compound & space group & system & method & enthalpy of formation [eV atom⁻¹] & observed \\
\hline
nickelous sulfate & Pnma, No. 62 & - & r2SCAN+U & -1.51 & NiSO4 (Cmcm): formation enthalpy = -873 kJ/mol, or -1.508 eV/atom (powder, 298.15 K, calorimetry) \\
cobalt(III) oxide hydroxide & R3m, No. 160 & spin polarization neglected & r2SCAN+U & -1.19 & - \\
IrO₆Pt₂ & Pnnm, No. 58 & - & r²SCAN & -0.71 & - \\
Cu₆Sn & P3, No. 143 & - & r²SCAN & 0.03 & - \\